Calculated properties

Q: What does PET-MAD-S 1.6 (machine-learned potential) give for Rb2YSbTe4 (space group P2/m)?
A: The energy of formation is -1.2 eV per atom.

Task: estimate the OFR2 result for the Ta-Pd-Ga compound TaPd2Ga (space group P4/mmm).
Answer: energy of formation -0.4 eV per atom

Q: What does PBEsol give for D022 NbAl3?
A: The bulk modulus is 134 GPa.

Q: What does r2SCAN give for Mg2CdHgSe4 (space group Pm) (+1% biaxial strain in the (100) plane) (remark: without LO-TO splitting)?
A: The top optical phonon is 291 cm⁻¹.

Task: estimate the PBEsol result for lithium strontium phosphide (LiSrP) (space group P-6m2).
Answer: energy of formation -0.9 eV per atom

Task: estimate the r²SCAN+D4 result for Ba2H3Br (space group P-3m1).
Answer: volume 22 Å³ per atom
In the lab, it shows a volume of 21.56 Å³/atom (diffraction).

Task: estimate the HSE06 result for Lu2CS (space group P6_3/mmc).
Answer: energy of formation -1.5 eV per atom

Task: estimate the HISS result for Pb4SSe2Te (space group C2/m).
Answer: theoretical band gap 1.0 eV

Task: estimate the r2SCAN result for BiO2 (space group C2/c) (+1% uniaxial strain along [001]).
Answer: lattice constant a 12.41 Å, lattice constant b 5.142 Å, lattice constant c 5.662 Å, density 9.270 g/cm³, mean distance to the nearest neighbour 2.109 Å and shortest distance from O to its first shell of neighbours 2.090 Å
Measurements on BiO2 (C2/c) find a = 12.367, b = 5.118, c = 5.567 Å (powder diffraction, on the paper's own axes).

Q: What does PBEsol give for Ag3AsS4 (space group Pmn2_1) (remark: without LO-TO splitting)?
A: The top optical phonon is 372 cm⁻¹.

Task: estimate the PBEsol result for strontium cobalt phosphide (SrCo2P2) (space group P3_221).
Answer: energy of formation -0.8 eV per atom

Task: estimate the HSE06 result for Sr3CuAg2As3 (space group R32) (-2% biaxial strain in the (10-10) plane).
Answer: theoretical band gap 0.0 eV

Task: estimate the r2SCAN result for Ag2La2ON3 (space group Pm).
Answer: volume 15 Å³ per atom

Task: estimate the LDA result for SnHg3Se2Te2 (space group Fmm2) (keeping the SnPb3Se2Te2 lattice) (remark: without LO-TO splitting).
Answer: top optical phonon 134 cm⁻¹

Task: estimate the HSE06 result for Ba3SnS4 (space group Pmm2).
Answer: theoretical band gap 1.4 eV

Task: estimate the HSE06 result for the Y-Zn-In compound Y2Zn6In (space group P-3m1).
Answer: density of states within about 0.2 eV of the Fermi level 0.492 states/eV per atom

Q: What does HSE06 give for GaB2NAs2 (space group P3m1) (at a pressure of 1.5 GPa)?
A: The volume is 13 Å³ per atom.

Task: estimate the HSE06 result for potassium calcium hafnium sulfide (K2CaHfS4) (space group P2/m).
Answer: energy of formation -1.8 eV per atom

Q: What does r2SCAN give for HfSi6C2Ge5 (space group R3m)?
A: The density of states within about 0.4 eV of the Fermi level is 0.113 states/eV per atom.

Q: What does r2SCAN give for Mg2ZnCdTi2O8 (space group Imm2)?
A: The energy of formation is -2.7 eV per atom.

Task: estimate the HSE06 result for 6H-ZnS.
Answer: theoretical smallest direct gap 3.315 eV
As measured, ZnS (P63mc) has a band gap of 3.84 eV (6H).

Q: What does PBEsol+D3 give for cubic BAs (space group F-43m) (+3% uniaxial strain along [001], other dimensions held)?
A: The energy relative to the unstrained cell is 9.701 meV/atom and the uniaxial stress, positive in tension is 7.456 GPa.

Q: What does PBEsol give for Ni2In3 (space group P-3m1) (+1.6% uniaxial strain along [11-20])?
A: The density of states within about 0.2 eV of the Fermi level is 0.339 states/eV per atom, the energy relative to the unstrained cell is 1.706 meV/atom and the uniaxial stress, positive in tension is 1.921 GPa.

Task: estimate the r²SCAN+D3(BJ) result for gold gallium selenide (AuGaSe2) (space group I-42d).
Answer: theoretical band gap 0.0 eV

Task: estimate the N12 result for CaCd4Zn2 (space group I4/mmm).
Answer: density of states within about 0.2 eV of the Fermi level 0.294 states/eV per atom

Task: estimate the PBEsol result for TiSi2S6 (space group P-31m).
Answer: bulk modulus 109 GPa

Task: estimate the r2SCAN result for indium titanium fluoride (In2TiF6) (space group C2/m) (remark: doubtful: it relaxed to a cell whose proportions differ from the given one's by over 8%).
Answer: static permittivity 26

Task: estimate the r2SCAN result for palladium silver boride (Pd6Ag2B) (space group Fm-3m) (remark: doubtful).
Answer: density of states within about 0.2 eV of the Fermi level 0.299 states/eV per atom

Task: estimate the SevenNet-0 (machine-learned potential) result for platinum copper silver antimonide (PtCuAgSb) (space group F-43m).
Answer: volume 17 Å³ per atom

Q: What does LDA give for AuGeAs (space group R3m)?
A: The theoretical smallest direct gap is 0.954 eV.

Q: What does PBEsol give for the Rb-Au compound RbAu (space group P-6m2) (keeping the CsAu lattice)?
A: The theoretical smallest direct gap is 2.094 eV.

Q: What does PBEsol give for the Mg-Pr-Zn compound MgPrZn (space group P-62m)?
A: The density is 5.566 g/cm³, the mean distance to the nearest neighbour is 2.914 Å, the lattice constant a is 7.266 Å, the lattice constant c is 4.514 Å and the mean distance from the Pr site to its 15 nearest neighbours is 3.419 Å.